Calculated properties

| Formula | Symmetry | Case | observed | Functional | Remark | Result |
|---|---|---|---|---|---|---|
| Ge5Si | Imm2 | -3% uniaxial strain along [100], other dimensions held | - | GFN1-xTB (tight binding) | without LO-TO splitting | highest-frequency Γ mode without LO–TO splitting 339 1/cm |
| Ba2CuS3 | P-6 | - | - | SevenNet-0 (machine-learned potential) | - | volume per atom 35.6 Å3/atom |
| GaAl2P3 | Cmc2_1 | Cmc21 atomic arrangement with 33% mixed pairs | - | HSE06@PBE | - | calculated minimum direct band gap 2.549 eV |
| LiAgF2 | R-3m | -2% uniaxial strain parallel to [1-100] | - | GGA-PBE | without LO-TO splitting | highest-frequency Γ mode without LO–TO splitting 460 1/cm |
| AuCuAl4 | I422 | +2% uniaxial strain along [001], other dimensions held | - | GGA-PBEsol | - | DOS within ~0.2 eV of EF 0.353 states/eV per atom; total energy per atom referenced to zero strain 3.782 meV atom⁻¹; uniaxial normal stress (compression negative) 3.759 GPa |
| CSi3 | Pm | - | - | PET-OMAD-S (machine-learned potential) | - | heat of formation 0.24 eV/atom |
| Hg2STe | P3m1 | - | - | PET-OMAD-S (machine-learned potential) | - | elastic stiffness constant C44 5.05 GPa; Poisson's ratio (Voigt–Reuss–Hill average) 0.418; longitudinal wave speed cL in a polycrystal 2.717 km s⁻¹; S-wave velocity of the polycrystalline material 1.021 km s⁻¹; θD^el 111.2 K |
| lithium chloride (LiCl) | P6_3mc | +1.6% uniaxial strain parallel to [0001] | unstrained LiCl (NaCl structure, Fm-3m): band gap = 9.3 eV | GW (G0W0@LDA) | - | calculated band gap Eg 8.84 eV |
| LaRu2Ge2 | I4/mmm | - | - | GGA-PBEsol | - | volume per atom 18.3 Å3/atom |
| ZrPtSe4 | P2/m | under 3 GPa | - | optB88-vdW | - | volume per atom 22.4 Å3/atom |
| rutile-type cobalt fluoride | - | - | ordered moment = 2.57 μB (for Co, at a low temperature) | PBE+U | - | largest local spin magnetic moment μ_spin 2.785 μ_B |
| Co2NiSi6 | P-3m1 | - | - | GGA-PBE | - | heat of formation -0.46 eV/atom |
| W3Mo2Si10 | Fmmm | - | - | GGA-PBEsol | - | heat of formation -0.51 eV/atom |
| NaNbS2 | P6_3/mmc | (10-10) biaxial strain, ε = +3% | - | PET-OMAD-S (machine-learned potential) | without LO-TO splitting | highest-frequency Γ mode without LO–TO splitting 385 1/cm |
| TaWCu6 | P4/mmm | - | - | r²SCAN | - | heat of formation 0.35 eV/atom |
| CeRu2Si2 | I4/mmm | (001) biaxial strain, ε = -1% | - | GGA-PBEsol | - | relative change in the (001) interplanar spacing 0.873 % |
| MoSSe | Imm2 | - | - | PBE+D3(BJ) | - | unit-cell edge length a 3.213 angstrom; unit cell dimension b 24.91 angstrom; lattice parameter c 5.553 angstrom; mass density 6.187 g/cm³; average nearest-neighbor distance 2.439 angstrom |
| TaNb5P6 | Imm2 | (010) biaxial strain, ε = -2.4% | - | optB88-vdW | - | DOS within ~0.4 eV of EF 0.239 states/eV per atom |
| CsKH2F4 | I422 | (001) biaxial strain, ε = +0.8% | - | GGA-PBEsol | - | volume per atom 16.2 Å3/atom |
| Sr2FeO3Cl | P4/nmm | no spin | - | GGA-PBEsol | doubtful | DOS within ~0.4 eV of EF 0.631 states/eV per atom; E − EFM (reference started ferromagnetic) 677.0 meV per Fe atom |
| Nb2CO2 | - | 2D form | - | rSCAN | - | DOS within ~0.2 eV of EF 0.190 states/eV per atom |
| Mg2Zn2TeSe3 | Fmm2 | - | - | GGA-PBE | - | calculated band gap Eg 1.53 eV |
| SnSiO4 | Pc | (001) biaxial strain, ε = +2% | - | r²SCAN | - | me* 0.61 m_0 |
| greenockite (cadmium sulphide) | - | (0001) biaxial strain, ε = +1.5% | - | GGA-PBE | - | lowest ω_opt(Γ) (< 0 if imaginary) 44.26 1/cm |